DFT results

tetragonal ZnGaAlS₄ (I4̄), at 2 GPa; GLLB-SC; theoretical electronic band gap 4.95 eV
trigonal Ta₂W₇ (P3̄m1); BEEF-vdW; theoretical electronic band gap 0.00 eV
orthorhombic Ga₂BPAs₂ (Imm2), +3% biaxial strain in the (001) plane; evGW0@r2SCAN; theoretical electronic band gap 0.99 eV
trigonal KAg₃CdC₆N₆ (P312); GW (G0W0@HSE06); theoretical electronic band gap 5.38 eV
tetragonal Na₂LiSbSe₄ (I4̄); r2SCANh; theoretical electronic band gap 2.15 eV
TiAl3-type Pd₃In (I4/mmm), -1.5% uniaxial strain along [100]; TASK; theoretical electronic band gap 0.00 eV
1T-SiTe2 (P-3m1); HSE06+D3(BJ); theoretical electronic band gap 0.00 eV
trigonal Nb₇W₆O₃₀ (P3); PBEsol; theoretical electronic band gap 0.00 eV
tetragonal Ti₂Fe₂Rh₂AlGa (P4̄m2); TPSS (remark: doubtful: the gap is so narrow that the bands may be crossed or inverted); theoretical electronic band gap 0.05 eV
3R-CuCNS, +1.6% uniaxial strain along [11-20], other dimensions held; DSH; theoretical electronic band gap 4.68 eV; vs observed: unstrained CuCNS (beta, hexagonal (rhombohedral), R3m): band gap 3.6 eV (powder, UV-visible absorption)
monoclinic Fe₃CoNi₂ (C2/m); PBEsol; theoretical electronic band gap 0.00 eV
orthorhombic BaSrSnO₄ (Cmc2₁); r2SCAN0; theoretical electronic band gap 5.62 eV
hexagonal Pd₃InSn₂ (P6/mmm); r2SCAN-L; theoretical electronic band gap 0.00 eV
tetragonal bismuth tantalate (I4₁/amd); HSE06; theoretical electronic band gap 4.02 eV; vs observed: BiTaO4 (phase not stated): band gap 2.6 eV
LiCdBN2 (I-4m2); LDA; theoretical electronic band gap 1.47 eV
HgS (R3m); HSE06; theoretical electronic band gap 0.46 eV; vs observed: HgS (cinnabar (alpha), P3121): band gap 2.1 eV (direct)
rhombohedral Mg₂Cd₃Se₃Te₂ (R3m); r2SCAN; theoretical electronic band gap 0.86 eV
Sn2SeTe, sheet, +2% biaxial strain in its plane; HSE12s; theoretical electronic band gap 1.38 eV
tetragonal PdNiInBi (P4mm); LAK; theoretical electronic band gap 0.00 eV
hexagonal YZnAl (P6₃/mmc), -3.6% biaxial strain in the (0001) plane; MS2; theoretical electronic band gap 0.00 eV
MgAlInSiO6 (R3); HSE12s; theoretical electronic band gap 5.81 eV
rhombohedral KNaSr₂Cl₆ (R3); HSE06; theoretical electronic band gap 6.67 eV
orthorhombic Yb₂AgAuIn₄ (Amm2), +3% uniaxial strain along [010], other dimensions held; HSE06; theoretical electronic band gap 0.00 eV
Hg4ZnSe4Te (Imm2); HSEsol; theoretical electronic band gap 0.00 eV
orthorhombic In₈C₄S₂TeSe (Imm2); SG4; theoretical electronic band gap 0.00 eV
In3AlAs2Sb2 (P-4m2), +3.6% uniaxial strain along [100], other dimensions held; HSE06; theoretical electronic band gap 0.22 eV
rhombohedral Na₃Ag₃Sb₂ (R3̄m); Hartree-Fock; theoretical electronic band gap 5.32 eV
ZrPo (P63/mmc); LDA+SOC; theoretical electronic band gap 0.00 eV
orthorhombic HfZr₂Pt₄Ge₄ (Immm), at 6 GPa; HSE06; theoretical electronic band gap 0.00 eV
tetragonal Pt₂Ni₃Al₅ (P4/mmm); HSE06; theoretical electronic band gap 0.00 eV
trigonal Sc₂Hf₃N₄ (P3̄m1); HSEsol; theoretical electronic band gap 0.00 eV
orthorhombic Li₃AgI₄ (Pmm2); r2SCAN; theoretical electronic band gap 3.53 eV